Calculated properties

- CsRbSnF₆ (P3m1), biaxial ε∥ = +2%, (101̄0) plane: PBEsol energy relative to the unstrained structure 0.887 meV per atom, mean in-plane stress (negative in compression) 0.683 GPa
- BiScO₃ (bismuth scandium oxide) (R3c), biaxial ε∥ = -1.5%, (0001) plane: PBE V/N 13.8 Å^3/atom; vs measured: unstrained BiScO3 (C2): volume 13.73 Å³/atom (diffraction)
- β-trisilicon tetranitride (P6₃/m), initial structure: P63: PET-OMat-S (machine-learned potential) arithmetic mean of the Voigt and Reuss shear moduli 117.7 GPa, E_VRH 301.8 GPa, elastic constant C11 399.7 GPa, elastic constant C12 174.9 GPa, elastic constant C13 106.2 GPa, elastic constant C33 506.9 GPa; vs measured: shear modulus 122 GPa (ceramic, 298 K, hot-pressed with Y2O3 sintering aid), Young's modulus 300 GPa (ceramic, hot-pressed, fully dense), C11 433 GPa (β, single crystal), C12 195 GPa (single crystal, Brillouin scattering), C13 120 GPa (β), C33 600 GPa (β, single crystal, single-crystal grains in sintered ceramic)
- m-hafnium(IV) oxide: PBEsol V/N 11.3 Å^3/atom; vs measured: volume 11.53 Å³/atom (diffraction)
- Au₅Al (R32): LDA (remark: doubtful: it includes the strain energy of another functional's geometry) formation energy -0.17 eV/atom
- HfGeO4 (P-4m2): r2SCAN V/N 10.5 Å^3/atom; vs measured: HfGeO4 (I41/a): volume 10.34 Å³/atom (diffraction)
- InBP2 (P-4m2): revPBE B0 86 GPa
- GeSSe (P3m1): rev-vdW-DF2 elastic constant C44 9.85 GPa
- RuAl2 (I4/mmm), -1.5% uniaxial strain along [100], other dimensions held: MACE-MPA-0 (machine-learned potential) energy relative to the unstrained structure 2.827 meV per atom, uniaxial normal stress (compression negative) -4.528 GPa
- defect chalcopyrite CdIn2Te4 (I-4), +0.8% uniaxial strain along [001]: PBEsol V/N 34.5 Å^3/atom; vs measured: unstrained CdIn2Te4 (I-4): volume 34.10 Å³/atom (diffraction)
- GeSiS₄ (I4̄), uniaxial strain ∥ [001]: +3%, transverse dimensions constant: PET-OMat-S (machine-learned potential) (remark: without LO-TO splitting) highest optical phonon frequency at Γ 498 cm⁻¹
- Mg₂Zn₃O₅ (I4̄m2): PBEsol direction-averaged hole mass mh (harmonic mean) 0.888 m_e
- Li₃As (trilithium arsenide) (P6₃/mmc), using the Li₃Sb cell parameters: PBE (remark: without LO-TO splitting) highest optical phonon frequency at Γ 371 cm⁻¹
- LiFePO₄ (lithium iron(II) phosphate) (I4̄), spin-polarized, FM: PBEsol+U (remark: doubtful: the cell isn't fully relaxed) magnetic moment per atom 0.57 μ_B/atom; vs measured: LiFePO4 (orthorhombic olivine, Pnma): saturation moment per atom 0.6286 μB (single crystal, in a saturating field, 5 K, pulsed-field magnetization)
- B₁₂GeC₂ (Cm): GLLB-SC calculated bandgap 3.60 eV
- Cu₂SSe (P3m1): PW91 V/N 18.8 Å^3/atom
- GeSi₅N₈ (Pm): PET-OMat-S+D3(BJ) (machine-learned potential) B0 227 GPa
- MoSeTe (P6̄m2): PBEsol calculated bandgap 0.58 eV
- CdZn₂Te₃ (C222₁): r2SCAN longest Zn bond length in the first coordination shell 2.668 angstrom
- Ca₂TiNbO₆ (P4/mmm): PBEsol DOS near EF (about ±0.2 eV) 0.192 states/eV per atom
- BaSrTa₂O₆ (P4/mmm), uniaxial strain ∥ [100]: +0.8%: PBEsol (remark: doubtful: the k-mesh, or the interpolation on it, may be too coarse) DOS at the Fermi level 0.234 states/eV per atom
- Pb₂HfZrO₆ (Fm3̄m), using the Pb₂HfTiO₆ cell parameters: PBEsol direction-averaged hole mass mh (harmonic mean) 0.410 m_e
- Ga3AsP2O12 (C2), +0.8% biaxial strain in the (100) plane: MACE-MPA-0+D3(BJ) (machine-learned potential) energy relative to the unstrained structure 0.411 meV per atom, mean in-plane stress (negative in compression) 0.611 GPa
- BiInSe3, sheet, +1.2% uniaxial strain in its plane, at right angles to a shortest lattice vector: PBEsol E_vac − E_CBM 5.00 eV
- Ga₂Al₃NP₄ (Cm), biaxial ε∥ = -0.5%, (100) plane: PBEsol energy relative to the unstrained structure 0.569 meV per atom, mean in-plane stress (negative in compression) -0.985 GPa
- Li₄Co₃OF₈ (Cm), biaxial ε∥ = -2%, (100) plane: PBEsol V/N 9.1 Å^3/atom
- Ag3Cd (P63/mmc), +1.5% uniaxial strain along [0001], other dimensions held: PBE DOS near EF (about ±0.2 eV) 0.232 states/eV per atom, energy relative to the unstrained structure 2.341 meV per atom, uniaxial normal stress (compression negative) 2.611 GPa
- FeNi (P3m1): revPBE magnetic moment per atom 1.62 μ_B/atom; vs measured: Fe0.5Ni0.5 (alloy, Fm-3m): saturation moment per atom 1.65 μB (magnetisation)
- karrooite (magnesium dititanate) (Cmcm), P = 6 GPa: r2SCAN calculated lowest direct bandgap 3.390 eV; vs measured: MgTi2O5 (pseudobrookite, Cmcm) at ambient pressure: band gap 3.4 eV
- Mg2SiO4 (P-3m1), started as P-3m1: PBE+D4 (remark: doubtful: it includes the strain energy of another functional's geometry) formation energy -2.78 eV/atom; vs measured: Mg2SiO4 (olivine, Pnma): formation enthalpy -508.2 kcal/mol, or -3.148 eV/atom (298 K)
- NbPtSe₄ (P2/m): r²SCAN+rVV10 V/N 22.7 Å^3/atom
- Li2TaNbO6 (R-3), +2.4% biaxial strain in the (0001) plane: PBEsol calculated bandgap 2.78 eV